{"formula": "zinc-blende aluminium phosphide", "case": "+2.4% [110] uniaxial strain", "xc": "r2SCAN meta-GGA", "lowest zone-centre optic mode frequency (negative when imaginary) [cm^-1]": 428.7}
{"formula": "Sr2Mn2O5", "sg": "Pbam, #55", "case": "+0.75% (010) biaxial strain", "xc": "DFT (PBEsol)", "remark": "not the ground state", "volume per atom [Å³/atom]": 13, "experiment": "unstrained Sr2Mn2O5 (Pbam): volume 12.58 Å³/atom (diffraction)"}
{"formula": "Cs2O (caesium oxide)", "sg": "R-3m, #166", "case": "under +1.5% shear between [0001] and [1-100]", "xc": "DFT (PBE)", "electron effective mass [m₀]": 0.39}
{"formula": "Co3NiFe8", "sg": "Pm-3m, #221", "xc": "PET-OMat-S (machine-learned potential)", "polycrystalline shear modulus in the Voigt-Reuss-Hill approximation [GPa]": 18.31, "Young's modulus (Voigt–Reuss–Hill average) [GPa]": 52.51, "stiffness matrix element C11 [GPa]": 162.4, "stiffness matrix element C12 [GPa]": 116.8, "stiffness matrix element C44 [GPa]": 15.82}
{"formula": "InGaO3", "sg": "Cm, #8", "case": "-1.2% [010] uniaxial strain", "xc": "PBE+D3", "theoretical Eg [eV]": 1.1, "experiment": "unstrained InGaO3 (β-Ga2O3 type, C2/m): band gap 3.3 eV (approximate)"}
{"formula": "Li7NbO6", "sg": "R3, #146", "case": "+3% (10-10) biaxial strain", "xc": "HSE06@PBE", "theoretical Eg (direct) [eV]": 5.977}
{"formula": "ZrTiN2", "sg": "P4/mmm", "case": "-2.4% biaxial strain in the (001) plane", "xc": "PET-OMAD-S (machine-learned potential)", "remark": "without LO-TO splitting", "maximum zone-center phonon frequency (no LO-TO splitting) [cm^-1]": 647}
{"formula": "HgSiNP", "sg": "P3m1, #156", "case": "-0.75% [11-20] uniaxial strain", "xc": "HSE06+D3(BJ)", "theoretical Eg (direct) [eV]": 0.865}
{"formula": "Sr3Ni10O17", "sg": "C2/m, #12", "xc": "PBE+U", "lattice parameter a [angstrom]": 9.835, "cell parameter along the b axis [angstrom]": 5.678, "unit-cell parameter c [angstrom]": 12.82, "β (conventional cell) [degrees]": 105.4}
{"formula": "LaAlTa2S8", "sg": "Cm, #8", "xc": "RPBE", "theoretical Eg [eV]": 1.0}
{"formula": "V2CP", "sg": "P4/mmm, #123", "xc": "TPSS", "theoretical Eg [eV]": 0.0}
{"formula": "ordered Mg0.75Cd0.25CuO2", "sg": "Amm2, #38", "xc": "SevenNet-0 (machine-learned potential)", "volume per atom [Å³/atom]": 12}
{"formula": "Rb2NiTe2", "sg": "Immm, #71", "case": "+1% [010] uniaxial strain", "xc": "DFT (PBE)", "lattice parameter a [angstrom]": 3.904, "cell parameter along the b axis [angstrom]": 8.263, "unit-cell parameter c [angstrom]": 10.88, "mass density [g cm⁻³]": 4.587, "average nearest-neighbor distance [angstrom]": 3.013, "d_min(Rb–first shell) [angstrom]": 3.689}
{"formula": "Li2TaSbO6", "sg": "R3", "case": "+4.5% shear strain between [0001] and [11-20]", "xc": "mBJ", "theoretical Eg (direct) [eV]": 4.546}
{"formula": "NbWSe4", "sg": "Cmmm, #65", "xc": "DFT (PBEsol)", "formation energy [eV atom⁻¹]": -0.4}
{"formula": "OsPt2Ni", "sg": "P4/mmm, #123", "xc": "DFT (PBEsol)", "bulk modulus K [GPa]": 310}